Calculated properties

rock-salt YS [Fm-3m] | r2SCAN+rVV10 | volume: 20.9 Å³/atom [expt.: volume 20.65 Å³/atom (diffraction)]
SiO2 [I-42d] | r2SCAN | volume: 14.9 Å³/atom [expt.: SiO2 (P3221): volume 12.58 Å³/atom (298 K, diffraction)]
CaMnTe2 [P-4m2, tetragonal] | r2SCAN | volume: 37.4 Å³/atom
joséite-B (Bi4Te2S) | LDA | volume: 30.6 Å³/atom
YbHg2 [P6/mmm, hexagonal] | r2SCAN | volume: 24.3 Å³/atom [expt.: YbHg2 (P-3m1): volume 24.45 Å³/atom (diffraction)]
MgFeGaO4 [P4122] | r2SCAN+U | volume: 10.3 Å³/atom
BaCuSn2 [Cmcm, orthorhombic] | LDA | volume: 25.4 Å³/atom
Zn3Ni4Sb2O12 [C2/c, monoclinic] | r2SCAN+U | volume: 11.1 Å³/atom
Ge19Sb4I4 [P-43n] | r2SCAN0 | volume: 23.8 Å³/atom
Bi3AsTe6 [R3m] | HSE06+D3 | volume: 30.6 Å³/atom
KLaW2O8 [C2/m, monoclinic] | HSE06 | volume: 14.4 Å³/atom
Y2Zn17 [R-3m, rhombohedral] | PBEsol | volume: 15.2 Å³/atom [expt.: volume 16.07 Å³/atom (diffraction)]